First-principles data

We ran rSCAN on Hf$_{2}$Al (No. 139) and found that its DOS within ~0.2 eV of E$_{F}$ is 0.365 states/eV per atom and its ⟨v$_{F}$⟩ is 6.089 10⁵ m/s.
When ScSb (No. 194) (starting from the wurtzite structure) is calculated with DFT-PBEsol, the V/N is 30.5 Å^3/atom. In experiments on ScSb (Fm-3m), the volume is 24.87 Å³/atom (diffraction).
We ran DFT-HSE06 on RuSi (No. 225) and found that its theoretical energy gap is 0.00 eV. When RuSi (P213) is measured, the band gap is 0.26 eV (electrical transport).
When In$_{5}$N$_{2}$Sb$_{3}$ (No. 44) (at p = 3 GPa) is calculated with DFT-r2SCAN, the V/N is 22.5 Å^3/atom.
When Ta$_{2}$CoNiSi$_{2}$ (No. 166) is calculated with AM05, the DOS within ~0.2 eV of E$_{F}$ is 0.880 states/eV per atom.
We ran PET-OMat-S (machine-learned potential) on Mn2FePt9 (P-3m1) and found that its V/N is 15.0 Å^3/atom.
We ran DFT-r2SCAN on Sr$_{2}$CoGa$_{2}$O$_{6}$ (No. 12) and found that its mean distance between the gallium site and the 3 closest atoms is 1.782 angstrom.
When Pt$_{3}$Ag$_{5}$ (No. 123) is calculated with DFT-HSE06 (remark: doubtful), the DOS within ~0.2 eV of E$_{F}$ is 0.442 states/eV per atom.
When HfSiTe (No. 129) is calculated with PET-MAD-S 1.6 (machine-learned potential), the elastic stiffness c44 is 24.25 GPa, the polycrystalline Poisson's ratio ν (Hill average) is 0.156, the polycrystalline longitudinal elastic wave velocity v$_{l}$ is 3.281 km/s, the transverse sound velocity v$_{t}$ of the polycrystalline aggregate is 2.095 km/s and the elastic-constant Debye temperature T$_{D}$ is 242.4 K.
When Nb3Ta5 (P4/mmm) (on the lattice of V3Ta5) is calculated with DFT-r2SCAN, the optical reflectance for 589 nm light is 55.09 %, the refractive index at 589 nm is 2.139, the refractive index at 193 nm is 1.694 and the extinction coefficient k at 193 nm is 3.712.
We ran DFT-HSE06 on Cs$_{2}$GeCl$_{3}$Br (No. 107) and found that its theoretical lowest direct band-gap energy E$_{dir}$ is 2.362 eV.
We ran DFT-r2SCAN on CaPb$_{3}$ (No. 221) and found that its lattice constant a is 4.923 angstrom, its ρ$_{calc}$ is 9.207 g/cc and its avg. NN distance r$_{NN}$ is 3.481 angstrom. In experiments on CaPb3 (Pm-3m), a = 4.901 Å (ordered Cu3Au type).
When Pb2ZnOsO6 (I4/m) is calculated with DFT-PBEsol, the ΔH$_{f}$ is -1.17 eV per atom.
When CaEuFe4Si4 (Cmmm) (-3% biaxial strain in the (010) plane) is calculated with DFT-r2SCAN, the magnetic moment per atom is 1.51 Bohr magnetons per atom.
We ran GFN1-xTB (tight binding) on ordered AlP$_{0.625}$As$_{0.375}$ (No. 38) (Amm2 configuration, 38% heteroatomic pairs) and found that its V/N is 21.5 Å^3/atom.
When ordered In$_{0.25}$Sc$_{0.75}$N (No. 44) is calculated with revTPSS, the V/N is 13.9 Å^3/atom.
When Ta$_{2}$OsIr$_{2}$NiZn$_{2}$ (No. 21) (at p = 15 GPa) is calculated with DFT-r2SCAN, the longest center-to-vertex distance in the Zn coordination polyhedron is 2.924 angstrom and the relative change in volume ΔV/V$_{0}$ is -5.123 %.
When SnGe$_{2}$C$_{3}$Si$_{2}$ (No. 1) is calculated with DFT-PBEsol, the V/N is 14.3 Å^3/atom.
When Pt$_{2}$Au$_{3}$ (No. 166) is calculated with WC, the DOS within ~0.2 eV of E$_{F}$ is 0.467 states/eV per atom.
When SrPd$_{5}$ (No. 216) is calculated with DFT-PBEsol, the V/N is 17.5 Å^3/atom. In the lab, SrPd5 (P6/mmm) shows a volume of 18.66 Å³/atom (diffraction).
We ran DFT-r2SCAN on Ba$_{3}$As$_{2}$S$_{8}$ (No. 164) ((0001) in-plane biaxial strain of -1.5%) and found that its V/N is 26.4 Å^3/atom.
We ran DFT-PBEsol on Cr$_{3}$Co (No. 223) (uniaxial strain ∥ [001]: -1.6%) and found that its V/N is 10.8 Å^3/atom.
We ran DFT-PBEsol on Ni$_{2}$Cu$_{2}$Sn$_{3}$ (No. 38) and found that its ΔH$_{f}$ is 0.01 eV per atom.
We ran DFT (LDA) on Mn2FeInN (P4/mmm, tetragonal) (remark: doubtful) and found that its magnetocrystalline anisotropy K per atom (K > 0 for an easy axis) is 0.065 meV per atom, its uniaxial magnetocrystalline anisotropy constant K$_{u}$ (positive for easy axis) is 0.969 MJ/m³ and its orbital moment of the most magnetic element is 0.020 Bohr magnetons.
When Cd$_{6}$Zn$_{2}$Se$_{5}$Te$_{3}$ (No. 156) is calculated with Stillinger-Weber (force field), the bulk elastic modulus is 51 GPa.
We ran BEEF-vdW on RuO$_{4}$ (No. 15) (remark: doubtful) and found that its hole eff. mass (directional harmonic avg.) is 5.421 m₀.
When ZrS$_{2}$ (No. 227) is calculated with DFT (LDA) (remark: doubtful: the gap is so narrow that the bands may be crossed or inverted), the theoretical energy gap is 0.12 eV. When ZrS2 (phase not stated) is measured, the band gap is 1.68 eV (indirect).
When ordered MnSe$_{0.5}$Te$_{0.5}$ (No. 156) is calculated with r2SCAN+rVV10 (remark: not the ground state), the V/N is 28.6 Å^3/atom.
We ran r2SCAN+D3(BJ) on C$_{6}$H$_{7}$N$_{3}$O$_{3}$ (No. 14) and found that its V/N is 8.8 Å^3/atom. In the lab, C6H7N3O3 (P21/c) shows a volume of 9.12 Å³/atom (100 K, diffraction).
We ran DFT-r2SCAN on PdCu$_{4}$Ni$_{2}$ (No. 2) and found that its ρ$_{calc}$ is 9.725 g/cc, its avg. NN distance r$_{NN}$ is 2.493 angstrom, its lattice constant a is 4.400 angstrom, its unit-cell parameter b is 4.404 angstrom, its c is 4.417 angstrom and its mean distance between the palladium site and the 12 closest atoms is 2.565 angstrom.
We ran DFT-PBEsol on Ir$_{4}$CuNi$_{3}$ (No. 38) and found that its DOS within ~0.4 eV of E$_{F}$ is 1.290 states/eV per atom and its ΔE relative to the Fmm2 configuration is -0.956 meV per atom.
When Mg$_{2}$Pt$_{9}$Ru (No. 123) is calculated with DFT-r2SCAN, the DOS within ~0.4 eV of E$_{F}$ is 0.919 states/eV per atom, the arithmetic mean of the Voigt and Reuss shear moduli is 93.58 GPa, the E$_{Hill}$ is 247.1 GPa, the elastic stiffness c11 is 327.3 GPa, the elastic stiffness c12 is 182.1 GPa and the elastic stiffness c13 is 180.3 GPa.